Computed values

## wurtzite AlSb [P63mc]
PBE results
mean electron mass: 0.15 electron masses
lab value: AlSb (zincblende, F-43m): electron mass = 0.39 m_e (X minimum)

## WCu [No. 166]
SevenNet-l3i5 (machine-learned potential) results
volume: 14.5 Å³ per atom

## CdSi4 [No. 69]
r²SCAN+SOC results
calculated band gap: 0.00 eV

## Ga5Al3Se8 [P3m1], +2% biaxial strain in the (0001) plane, other dimensions held
r²SCAN+rVV10 results
calculated band gap: 1.25 eV

## TiNbCu4 [No. 216]
MACE-MPA-0 (machine-learned potential) results
longitudinal speed of sound in a polycrystal: 5.305 km/s
transverse speed of sound in a polycrystal: 2.685 km/s
elastic Debye temperature: 372.4 K

## VHfCN [No. 160]
MS2 results
calculated band gap: 0.00 eV

## K2TaSbO6 [No. 123]
PET-OMat-S (machine-learned potential) results
bulk modulus: 161 GPa

## AgZn [No. 187]
LDA results
volume: 14.7 Å³ per atom
lab value: AgZn (Pm-3m): volume = 15.72 Å³/atom (diffraction)